Calculated properties

rhombohedral BaHgZn₂ [R3m, rhombohedral] | HSE | N(E) within ~0.2 eV of E_F 0.608 states/eV per atom | mean Fermi speed 5.022 10⁵ m/s
monoclinic InSb₃STe₅ [Cm, monoclinic] | DFT-LDA | calculated electronic band gap 0.17 eV
tetragonal Sc₃ZrAu₂ [P4/mmm, tetragonal] | HSE | calculated electronic band gap 0.00 eV
monoclinic AgCdGaTe₂Se [Cc, monoclinic], biaxially strained by -1.5% in the (100) plane | HSE | maximum distance from Cd to its first-shell neighbors 2.858 Å | strain along the (100) plane normal 1.222 %
tetragonal ordered TiIn₀.₈Al₀.₂ [P4/mmm, tetragonal] | r²SCAN | volumetric mass density 6.552 g/cm3 | mean nearest-neighbour (NN) spacing 2.908 Å | cell parameter a 2.947 Å | unit cell dimension c 21.18 Å | ⟨d_NN⟩ (Al site, 12-fold coordination) 2.860 Å
InGa7Te3Se5 [P3m1], -3% biaxial strain in the (0001) plane | r2SCAN50 | calculated lowest direct band-gap energy E_dir 3.277 eV
monoclinic SrRh₂SiGe [Cm, monoclinic] | SG4 | N(E) within ~0.4 eV of E_F 0.355 states/eV per atom
orthorhombic FeCoPtNi [Pmmm, orthorhombic], biaxially strained by +0.5% in the (001) plane | GGA-PBEsol | cell parameter a 3.601 Å | length of lattice vector b 3.626 Å | unit cell dimension c 3.666 Å | volumetric mass density 12.79 g/cm3 | mean nearest-neighbour (NN) spacing 2.555 Å | shortest Fe–neighbor distance in the first coordination shell 2.555 Å
trigonal ordered GaSi₀.₅Ge₀.₅O₃ [P31m, trigonal], at p = 9 GPa | r²SCAN | harmonic mean of the directional hole effective masses 0.973 m0
orthorhombic Mn₂Co₃Al [Cmmm, orthorhombic], +1% [001] uniaxial strain | PET-OMat-S (machine-learned potential) | strain energy E_s 0.577 meV/atom | uniaxial stress (+ tensile, − compressive) 1.582 GPa
Sc5Sb4Se [I4/m], on the lattice of Sc5Sb4Te | PET-OMat-S (machine-learned potential) | single-crystal elastic constant C44 23.89 GPa | Poisson's ratio (Voigt–Reuss–Hill average) 0.258 | longitudinal acoustic velocity (polycrystalline average) 4.446 km/s | isotropic aggregate V_S 2.539 km/s | Debye temperature (elastic) 285.2 K
orthorhombic SrCu₂SiTe₄ [I222, orthorhombic] | PET-MAD-S 1.6 (machine-learned potential) | atomic volume 29.1 Å³ per atom
monoclinic Te₂O₂SeS [Pm, monoclinic], biaxially strained by -2% in the (001) plane | HSE06+BSE | median optical excitation energy 4.279 eV
tetragonal UMn₂Ge₂ [I4/mmm, tetragonal] | HISS (remark: doubtful) | atomic volume 19.9 Å³ per atom [observed: volume = 17.12 Å³/atom (diffraction)]
orthorhombic Mn₅Al [Cmmm, orthorhombic] | GGA-PBEsol (remark: without LO-TO splitting) | top zone-centre optical mode 390 cm^-1
rhombohedral MgPb₃Se₂Te₂ [R3m, rhombohedral], biaxially strained by -2% in the (101̄0) plane | r²SCAN | harmonic mean of the directional hole effective masses 0.165 m0 | strain energy E_s 5.870 meV/atom | average of the two in-plane principal stresses (tension taken as positive) -1.585 GPa
rhombohedral C₃I₃N₃ [R3̄c, rhombohedral] | r2SCAN+D3(BJ) | average electron effective mass 1.19 m0
Nb3VAu2 [Pm] | DFT-LDA | N(E) within ~0.4 eV of E_F 0.741 states/eV per atom
hexagonal IrCo₅ [P6̄2m, hexagonal] | GGA-PBEsol | net spin moment 1.33 μB per atom
monoclinic Li₅AgSe₄ [C2/m, monoclinic] | GGA-PBEsol | atomic volume 21.8 Å³ per atom
orthorhombic hafnium digermanide [Cmcm, orthorhombic], +3% [100] uniaxial strain | r²SCAN | atomic volume 17.9 Å³ per atom [observed: unstrained HfGe2 (Cmcm): volume = 18.03 Å³/atom (diffraction)]
monoclinic C₄H₁₀Se [P2₁, monoclinic], at p = 4 GPa | rVV10 | harmonic mean of the directional hole effective masses 3.956 m0
Mg5TeSe4 [Immm], +1% biaxial strain in the (100) plane | GW (G0W0@r2SCAN) | calculated electronic band gap 1.94 eV
GaAl2P3 [Cc], +2% uniaxial strain along [100] | GGA-PBEsol | atomic volume 20.6 Å³ per atom